First-principles data

With r²SCAN+rVV10, we obtain for Ce1 Cu1 K1 Te4 [P4/nmm, tetragonal] a magnetic moment of 0.13 μB per atom.
Calculations on Ga1 Ge2 Ni1 Sr1 [I-4m2, tetragonal] with r²SCAN yield a plasma frequency of 3.97 eV, a rms Fermi velocity of 6.09 ×10⁵ m/s, a resistivity times mean free path of 19.9 ×10⁻¹⁶ Ω m², a lowest plasma frequency of 2.92 eV, a highest plasma frequency of 4.39 eV and a resistivity times mean free path along best axis of 16.9 ×10⁻¹⁶ Ω m².
With HSE, we obtain for Cu1 Sb3 Sn2 [Cc, monoclinic] a computed band gap of 0.00 eV.
With r²SCAN, we obtain for Cu3 Sb4 Y3 [I-43d, cubic] a bulk over shear modulus of 1.51, a longitudinal sound speed of 4.65 km/s, a transverse sound speed of 2.76 km/s, a mean sound speed of 3.05 km/s, a Debye temperature of 325 K and a minimum lattice thermal conductivity of 0.72 W/(m K).
Calculations on Ba2PdPt2 [C2/c] with r²SCAN yield a states at the Fermi level of 0.27 per eV per atom.
Calculations on BaRh2Si [Pmmn] with r²SCAN yield a mean Bader charge (Ba) of 1.13 e, a mean Bader charge (Rh) of -0.86 e and a mean Bader charge (Si) of 0.58 e.
Calculations on W5SiB2 [I4/mcm] with r²SCAN yield a states at the Fermi level of 0.48 per eV per atom.
With r²SCAN+rVV10, we obtain for BaInAs [Pnma] a states at the Fermi level of 0.078 per eV per atom.
Calculations on LaCoIrGe2 [I-4m2] with r²SCAN yield a log moment slope with log volume of 2.12 and a hydrostatic bulk modulus of 116 GPa.
Calculations on Ni1 Pd1 Pt4 [P4/mmm, tetragonal] with r²SCAN yield a shear modulus of 81.5 GPa, a Young's modulus of 220 GPa, a Poisson ratio of 0.35, a density of 18 g/cm³, a hydrostatic bulk modulus of 242 GPa and a universal anisotropy index of 0.48.
Calculations on Ba4Nd4Zn3PtO15 [P63mc] with r²SCAN shifted to the HSE06 gap yield a refractive index at 589 nm (across c) of 2.09 and a refractive index at 589 nm (along c) of 2.11.
Calculations on RhIrPt [P3m1] with r²SCAN yield an interband ε2 (0.5 eV) of 205, an interband ε2 (0.75 eV) of 117, an interband ε2 (1 eV) of 68, an interband ε2 (1.25 eV) of 52, an interband ε2 (1.5 eV) of 41 and an interband ε2 (2 eV) of 28.
Calculations on Au1 Cl8 H2 Tl1 [P-1, triclinic] with r²SCAN+rVV10 yield an elastic constant (C45) of -2.2 GPa, an elastic constant (C46) of 0.1 GPa and an elastic constant (C56) of -1.6 GPa.
Calculations on Bi2 Cs3 Y1 [Ibam, orthorhombic] with r²SCAN+rVV10 yield an energy above hull of 10 meV/atom, a cohesive energy of 2.69 eV/atom, a density of 4.89 g/cm³ and a formation energy with spin-orbit coupling of -0.716 eV/atom.
With r²SCAN+rVV10, we obtain for As2 Bi1 Na3 Sr2 Yb1 [Amm2, orthorhombic] a sunlight absorbed by an opaque piece of 69 %, a daylight through a 10 nm film of 51 %, a width of hyperbolic range of 0.00 eV and a mean interband ε2 from 800 to 2500 nm of 1.9.
Calculations on Sc3 Ti1 [Pmm2, orthorhombic] with r²SCAN yield a mean Bader basin volume (Sc) of 17.9 Å³ and a mean Bader basin volume (Ti) of 35.5 Å³.
Calculations on Na2CrCl6 [P21/c] with r²SCAN+U shifted to the HSE06 gap yield a computed onset above band gap of 0.00 eV, an onset of direct absorption at 10 per μm of 1.33 eV, a direct absorption at 589 nm of 8.7 per μm and an efficiency of an ideal solar cell 0.5 μm thick by direct absorption of 30.7 %.
Calculations on Ba1 Pd4 Zn8 [I4/mmm, tetragonal] with r²SCAN yield a formation energy of -0.39 eV per atom.
With r²SCAN+rVV10, we obtain for As4 Ba4 Ge1 [P42/nmc, tetragonal] an electron mass (in the ab plane) of 0.53 m_e and an electron mass (along c) of 1.0 m_e.
With r²SCAN+U shifted to the HSE06 gap, we obtain for Co2 O7 Ta2 [C2/m, monoclinic] a refractive index at 589 nm (at 31° from a) of 1.98, a refractive index at 589 nm (at 41° from c) of 2.00 and a refractive index at 589 nm (along b) of 2.04.
With r²SCAN, we obtain for Rh2 Y1 [P63/mmc, hexagonal] a volume of 17.6 Å³ per atom. As measured, Rh2 Y1 (Fd-3m) has a volume of 17.29 Å³/atom (diffraction).
Calculations on Ac1 N5 Si3 [P212121, orthorhombic] with r²SCAN yield an electrons per atom (filled shells, N 2p) of 4.4 and a band centre from the valence band top (filled shells, N 2p) of -3.19 eV.
With r²SCAN, we obtain for Rh2 Sc4 Y1 [P21/m, monoclinic] a resistivity times mean free path along worst axis of 29.2 ×10⁻¹⁶ Ω m² and a spin polarisation of current of 5 %.
With r²SCAN+rVV10, we obtain for In3Se [Cmmm] a states at the Fermi level per eV per atom of its element (In 5s) of 0.073, a states at the Fermi level per eV per atom of its element (In 5p) of 0.36 and a states at the Fermi level per eV per atom of its element (Se 4p) of 0.18.
Calculations on As2 Sr1 Zn2 [P-3m1, trigonal] with r²SCAN yield an elastic constant (C11) of 127 GPa, an elastic constant (C12) of 31.1 GPa, an elastic constant (C13) of 31.3 GPa, an elastic constant (C33) of 114 GPa, an elastic constant (C44) of 29.7 GPa and an elastic constant (C14) of 7.2 GPa.
Calculations on Li1 Pt1 Sc1 Si1 [F-43m, cubic] with r²SCAN yield an energy above hull of 0.0 meV/atom, a cohesive energy of 4.97 eV/atom, a density of 7.75 g/cm³ and a formation energy with spin-orbit coupling of -0.974 eV/atom.
With r²SCAN, we obtain for Mg2Ru2Ge [P4/mbm] a log moment slope with log volume of 3.19 and a hydrostatic bulk modulus of 116 GPa.
With r²SCAN, we obtain for Cu2 Hg1 In2 S5 [Cm, monoclinic] a bulk modulus of 69 GPa.
Calculations on Ag3 Au1 Ca1 [I4mm, tetragonal] with r²SCAN yield a plasma frequency of 5.36 eV, a rms Fermi velocity of 7.86 ×10⁵ m/s, a resistivity times mean free path of 15.2 ×10⁻¹⁶ Ω m², a lowest plasma frequency of 4.59 eV, a highest plasma frequency of 6.64 eV and a resistivity times mean free path along best axis of 10.0 ×10⁻¹⁶ Ω m².
With r²SCAN, we obtain for V1 W1 [Cmmm, orthorhombic] an electrons per atom (filled shells, V 3d) of 3.9, a band centre from the Fermi level (filled shells, V 3d) of -1.46 eV, an electrons per atom (filled shells, W 5d) of 5.0 and a band centre from the Fermi level (filled shells, W 5d) of -2.43 eV.
With r²SCAN, we obtain for La2Pd3PtSn2 [P3m1] an absorption of a small sphere in water (400 to 700 nm) of 20 μm²/μm³ and an absorption of a small sphere in water (700 to 1350 nm) of 9.7 μm²/μm³.
With r²SCAN+U, we obtain for Cs3 F6 U1 [C2/m, monoclinic] an electron effective mass of 0.50 electron masses.